DFT results

Ti2ZrMoSeS7 (Cm) / DFT (r2SCAN) / computed band-gap energy: 0.0 eV
calcium thallium mercury fluoride (CaTl2HgF6) (P1), neutral Tl vacancy defect (Vac_Tl) (6-fold site), 30-atom cell / hybrid DFT (HSE06) / average nearest-neighbor outward relaxation at the defect site: 0.429 Å / largest displacement of a host atom: 0.691 Å
BaNb2O6 (Pbam), (100) surface, 9.1 Å film / DFT (r2SCAN) / computed E_g^dir: 3.396 eV; vs lab value: bulk BaNb2O6 (C2221): band gap = 3.77 eV (powder, diffuse reflectance)
La2AuGe (Fm-3m), (110) surface, 5.3 Å film / HISS+SOC / workfunction: 2.9 eV
anti-ThCr2Si2-type La2BiO2, B substituting for O (B_O), 1 in 10 / DFT (r2SCAN) (remark: doubtful: a label or description may not fit the structure that was computed) / average distance from the dopant site to its 4 nearest neighbors: 2.526 Å
hafnium molybdenum silicide (HfMoSi) (P-62m), (10-10) surface, 6.1 Å film / hybrid DFT (HSE06) (remark: doubtful: it includes the strain energy of another functional's geometry) / γ_surf: 2.6 J/m²
intermetallic NiAu4Cu5 (P4/mmm) / MACE-MPA-0 (machine-learned potential) / atomic volume: 14 Å3/atom
Na2CdSTe (11-20) (P3m1), 6.8 Å film / hybrid DFT (HSE06) / γ_surf: 0.4 J/m²
HfPt4S4Se6 (Cm) / r2SCAN+D3(BJ)-ATM+SOC / electron effective mass m*: 0.54 m0
titanium tantalum silicide (Ti2TaSi2) (P4/mbm), (100) surface, 10.0 Å film / DFT (PBEsol) / γ_surf: 2.9 J/m²
intermetallic Ti4FeZn (110) (P4/mmm), 6.2 Å film / DFT (PBEsol) / γ_surf: 2.2 J/m²
rubidium molybdenum arsenide (Rb2Mo3As3) (P-6m2) / hybrid DFT (HSE06) / density of states N(E) averaged over approximately E_F ± 0.4 eV: 0.305 states/eV per atom
TaPd (P4/mmm), (110) surface, 11.8 Å film / r2SCAN+SOC / density of states N(E) averaged over approximately E_F ± 0.2 eV: 0.878 states/eV per atom
SrGaSi (P-6m2), (11-20) surface, 4.2 Å film / HSE12s (remark: doubtful: it includes the strain energy of another functional's geometry) / γ_surf: 0.9 J/m²
NaH2I (P2_1/m), Br substituting for I (Br_I), 1 in 8 / SevenNet-0+D3(BJ) (machine-learned potential) / energy of substitution: -0.5 eV
intermetallic YRh4CuGa2 (P4/mmm), neutral Rh antisite on the Ga site (Rh_Ga) (8-fold site), 32-atom cell, from the pure elements / PET-OMat-S (machine-learned potential) / E_f: 3.1 eV
intermetallic Au3Ag (P6_3/mmc), neutral Ag vacancy defect (Vac_Ag), 24-atom cell, Ag-rich / DFT-LDA / E_f: 1.4 eV
beryllium mercury zinc sulfide (BeHgZn2S4) (R3m), (11-20) surface, 3.8 Å film / hybrid DFT (HSE06) / electron affinity (EA): 3.3 eV
InGaN2 (Pmc21), (100) surface, 8.3 Å film / hybrid DFT (HSE06) / ionization potential: 5.9 eV
HfZrGe2As2 (P4mm), Si substituting for As (Si_As) (5-fold site), 1 in 8 / SCAN+rVV10 / energy of substitution: 1.5 eV
cobalt vanadium oxide (CoVO4) (Cmcm), (110) surface, 13.5 Å film / HISS / computed band-gap energy: 3.4 eV
intermetallic Ca2Mg3Zn (R-3m), neutral Mg vacancy defect (Vac_Mg), 24-atom cell, from the pure elements / SevenNet-0 (machine-learned potential) / E_f: 0.6 eV
Ca5PdAu4 (P4/mmm), (110) surface, 7.5 Å film / DFT (r2SCAN) / γ_surf: 0.7 J/m²
Sn5Ge2Si5 (Pm) / optPBE-vdW (remark: doubtful: it includes the strain energy of another functional's geometry) / formation enthalpy: 0.2 eV/atom